First-principles data

[r2SCAN] CaPb₂Te₃ (C2/c): calculated band gap = 1.6 eV
[HSE06] ScCu2Zn (P4/mmm): Debye characteristic temperature from elastic data = 350.8 K
[MACE-MPA-0 (machine-learned potential)] Cs₂HfNa₂Te₄ (C222): ΔHf = -1.0 eV atom⁻¹
[GW (G0W0 from HSE06)] O₆Pd₂SeTe (Cm), +1% uniaxial strain parallel to [010]: calculated band gap = 3.1 eV
[LDA] AgAlTe₂ (I4̄2d), P = 1.5 GPa: calculated band gap = 1.1 eV; vs experimental value: AgAlTe2 (I-42d) at ambient pressure: band gap = 2.27 eV (300 K, room-temperature measurement quoted from Tell et al.)
[rigid-ion Morse (force field)] Al₂O₆SrZr (P4/mmm): stiffness matrix element C44 = 124.0 GPa, isotropic Poisson ratio (VRH) = 0.316, polycrystalline longitudinal elastic wave velocity vl = 7.743 km/s, transverse wave speed cT in a polycrystalline solid = 4.019 km/s, Debye characteristic temperature from elastic data = 618.1 K
[PBEsol] Hg₃Se₂Sn₃Te₄ (Cm): electronic density of states near the Fermi level (within about 0.4 eV) = 0.392 states/eV per atom
[r2SCAN] B2 RuTi: 589 nm reflectivity = 59.54 %, absorption index k at 589 nm = 3.379, optical constant n at 193 nm = 0.841
[r2SCAN] AuCuIn₂Pb₄ (P3m1): crystallographic density Dx = 10.13 g/cm³, average nearest-neighbor distance = 2.843 Å, cell length a = 4.682 Å, cell length c = 11.38 Å, mean first-shell distance ⟨R⟩ for the Pb site = 3.045 Å
[PBEsol+DMFT] Fe₇Pd₉ (I4/mmm), +1% isotropic strain within the (110) plane (remark: not the ground state): calculated band gap = 0.0 eV
[PBEsol] ordered LaCd₀.₅Zn₀.₅AsO (P4̄m2): ΔHf = -1.9 eV atom⁻¹
[r2SCAN] As₄HfNbTi₄Zr₂ (Amm2): atomic volume = 17 Å^3/atom